First-principles data

Fe2CdSi (P4/mmm) | WC | average volume per atom: 12.7 Å³/atom
V3PtN (Pm-3m) | BEEF-vdW | formation energy: -0.74 eV per atom
Sr3BiO6 (R-3), -0.5% strain applied along the [0001] axis | r2SCAN | average transverse strain: 0.100 %
Y2CoMoO6 (R-3) | PBEsol (remark: not the ground state) | minimum optical phonon frequency ω_min at the Γ point (imaginary modes negative): -92.84 cm^-1
chlorine (Cmce), at 1.5 gigapascals | PET-OMAD-S+D3(BJ) (machine-learned potential) (remark: doubtful: it relaxed to a cell whose proportions differ from the given one's by over 8%; without LO-TO splitting) | highest optical phonon frequency at Γ: 463 cm^-1; vs measured: Cl (Cmce) at ambient pressure: highest zone-centre phonon = 539 cm⁻¹ (Raman spectroscopy)
Ag3In5 (Pmmm) | PBEsol | average volume per atom: 21.2 Å³/atom
Cd4Hg3S6Se (R3m) | SOGGA11 | calculated band-gap energy: 0.86 eV
lanthanum oxide (Pnma), +0.5% biaxial strain parallel to (100) | r2SCAN | maximum distance from O to its first-shell neighbors: 2.790 angstrom | relative change in the (100) interplanar spacing: -0.425 %